We ran DFT-PBEsol on Ni3Hf7S14 (P-3) and found that its bulk modulus B0 is 76 GPa.
When V2W2O11 (P21/c) is calculated with r2SCAN+U, the bulk modulus B0 is 51 GPa.
When Gd₂Mn₂Ni₅Cu₃ (R3m) is calculated with DFT-r2SCAN, the bulk modulus B0 is 131 GPa.
We ran r2SCAN+rVV10 on YRhSi₂ (Cmcm) and found that its bulk modulus B0 is 136 GPa.
We ran r2SCAN+rVV10 on NaP₄N₇ (C2/c) and found that its bulk modulus B0 is 122 GPa.
When Li4Zn2P2S (P-3m1) is calculated with r2SCAN+D4, the bulk modulus B0 is 57 GPa.
When Hf₂CoCuSn₂ (P4̄2c) is calculated with DFT-r2SCAN, the bulk modulus B0 is 131 GPa.
We ran DFT-r2SCAN on Zr7N6H2 (R-3m) and found that its bulk modulus B0 is 234 GPa.
We ran DFT-r2SCAN on La3Ga2AlCr2O12 (I-42d) and found that its bulk modulus B0 is 164 GPa.
We ran DFT-r2SCAN on Ca₃MgPd₂Ag (Cmcm) and found that its bulk modulus B0 is 51 GPa.
We ran DFT-r2SCAN on Sc₃ReOs₂Ge₂B (Amm2) and found that its bulk modulus B0 is 182 GPa.
We ran DFT-r2SCAN on SmNiB₄ (Cmmm) and found that its bulk modulus B0 is 190 GPa.
We ran DFT-r2SCAN on Sc₇B₁₀S₂ (P6̄m2) and found that its bulk modulus B0 is 171 GPa.
Experiment gives Sr2SnO4 (I4/mmm) a bulk modulus of 122 GPa (powder, synchrotron XRD in a diamond anvil cell). When Sr2SnO4 (P42/ncm) is calculated with DFT-r2SCAN, the bulk modulus B0 is 123 GPa.
We ran DFT-r2SCAN on Al₂HfO₅ (Cmcm) and found that its bulk modulus B0 is 178 GPa.
We ran DFT-PBEsol on Ni3In2Ga (P-6m2) and found that its bulk modulus B0 is 128 GPa.
When Fe2ZnGa4Ge (Pnnm) is calculated with DFT-r2SCAN, the bulk modulus B0 is 117 GPa.
When CuHg₂GaS₄ (I4̄) is calculated with DFT-r2SCAN, the bulk modulus B0 is 70 GPa.
We ran DFT-r2SCAN on CsBiO₃ (Pm3̄m) and found that its bulk modulus B0 is 94 GPa.
When Ni4Ta2O9 (P-3c1) is calculated with r2SCAN+U, the bulk modulus B0 is 192 GPa.
We ran DFT-r2SCAN on Ba₂MgO₃ (C2/c) and found that its bulk modulus B0 is 78 GPa.
When Sb2Si2O7 (Fdd2) is calculated with DFT-r2SCAN, the bulk modulus B0 is 26 GPa.
We ran r2SCAN+rVV10 on BiNb3SbTe5 (Fmm2) and found that its bulk modulus B0 is 100 GPa.
We ran DFT-r2SCAN on KSrGeNbO₆ (F4̄3m) and found that its bulk modulus B0 is 195 GPa.